Calculated properties

Al2 O6 Se1 in No. 58 | r2SCAN | lattice thermal conductivity along a at 300 K by the Boltzmann equation in r2SCAN 22.66 W/(m K) | lattice thermal conductivity along b at 300 K by the Boltzmann equation in r2SCAN 30.23 W/(m K) | lattice thermal conductivity along c at 300 K by the Boltzmann equation in r2SCAN 28.34 W/(m K) | free path beyond which half of the heat is carried at 300 K by the Boltzmann equation in r2SCAN 70.1 nm | mean lattice thermal conductivity with one isotope of each element at 300 K by the Boltzmann equation in r2SCAN 27.70 W/(m K) | share of the heat-carrying phonons' scattering that is by four-phonon collisions at 300 K by the Boltzmann equation in r2SCAN 1.8 %
Al1 N1 O2 Zn2 in No. 36 | r2SCAN | lattice thermal conductivity along a at 300 K by the Boltzmann equation in r2SCAN 23.56 W/(m K) | lattice thermal conductivity along b at 300 K by the Boltzmann equation in r2SCAN 26.67 W/(m K) | lattice thermal conductivity along c at 300 K by the Boltzmann equation in r2SCAN 26.28 W/(m K) | free path beyond which half of the heat is carried at 300 K by the Boltzmann equation in r2SCAN 235.2 nm | mean lattice thermal conductivity with one isotope of each element at 300 K by the Boltzmann equation in r2SCAN 26.82 W/(m K) | share of the heat-carrying phonons' scattering that is by four-phonon collisions at 300 K by the Boltzmann equation in r2SCAN 7.0 %
ordered BeSiSb₁.₅P₀.₅ in No. 5 | r2SCAN | lattice thermal conductivity along a at 300 K by the Boltzmann equation in r2SCAN 50.12 W/(m K) | lattice thermal conductivity along b at 300 K by the Boltzmann equation in r2SCAN 52.67 W/(m K) | lattice thermal conductivity along c at 300 K by the Boltzmann equation in r2SCAN 56.97 W/(m K) | free path beyond which half of the heat is carried at 300 K by the Boltzmann equation in r2SCAN 523.6 nm | mean lattice thermal conductivity with one isotope of each element at 300 K by the Boltzmann equation in r2SCAN 55.97 W/(m K) | share of the heat-carrying phonons' scattering that is by four-phonon collisions in r2SCAN at 300 K 8.74 %
orthorhombic SrSnO₃ in No. 62 | r2SCAN | lattice thermal conductivity along a at 300 K by the Boltzmann equation in r2SCAN 5.01 W/(m K) | lattice thermal conductivity along b at 300 K by the Boltzmann equation in r2SCAN 5.02 W/(m K) | lattice thermal conductivity along c at 300 K by the Boltzmann equation in r2SCAN 4.84 W/(m K) | free path beyond which half of the heat is carried at 300 K by the Boltzmann equation in r2SCAN 29.0 nm | mean lattice thermal conductivity with one isotope of each element at 300 K by the Boltzmann equation in r2SCAN 4.99 W/(m K) | share of the heat-carrying phonons' scattering that is by four-phonon collisions at 300 K by the Boltzmann equation in r2SCAN 10.0 %; vs experiment: thermal conductivity = 4.5 W/(m K) (polycrystal, 295 K)